Computed values

AgF₆KPt (space group P312), +1% (0001) biaxial strain / GLLB-SC / calculated band gap 4.05 eV
AgCu₂S₈Sn₃ (space group R3̄m), in the Ti₃Cu₂AgS₈ lattice / HSE06 / calculated band gap 0.00 eV
C₄F₄N₄SSe₃Sn₄ (space group Pm), -0.75% (001) biaxial strain / HSE06 / calculated band gap 3.33 eV
As₅BGa₂In₂ (space group R3m), -4.5% (0001) biaxial strain / HSE06 / calculated band gap 0.00 eV
ZnV2O4 (space group I41/amd), at 6 GPa / r2SCAN / calculated band gap 0.00 eV
Br₄Mo (space group C2/m), under uniaxial strain of -0.8% in the [001] direction / r2SCAN+rVV10 / calculated band gap 0.00 eV
La2BiTe (space group Fddd) / HSE06 / calculated band gap 0.00 eV
Na2CO3 (space group P63/mmc), -1.5% biaxial strain in the (0001) plane, other dimensions held / GW (G0W0 from PBE) / calculated band gap 6.01 eV
NSc₂Ti₆ (space group P3̄m1) / r2SCAN+SOC / calculated band gap 0.00 eV
Rb3MnO4 (space group I-42m), at 2 GPa / LAK / calculated band gap 2.08 eV
IrO₄Ru (space group Pmn2₁), -1.2% (001) biaxial strain / SCAN / calculated band gap 0.00 eV
CdH₃I₃S (space group P1) / HSE06+D3(BJ) / calculated band gap 3.11 eV
HfO₈Ti₃ (space group P422) / PBEsol / calculated band gap 2.23 eV
Al₃Cr (space group I4/mmm) / r2SCAN (remark: not the ground state) / calculated band gap 0.00 eV
Y4CoRhPd (space group P2/m) / HSE06 / calculated band gap 0.00 eV
BiFO (space group R3̄m), under +3% shear between [11̄00] and [0001] / r2SCANh / calculated band gap 4.22 eV [measured: unstrained BiFO (P4/nmm): band gap = 3.93 eV (powder, diffuse reflectance)]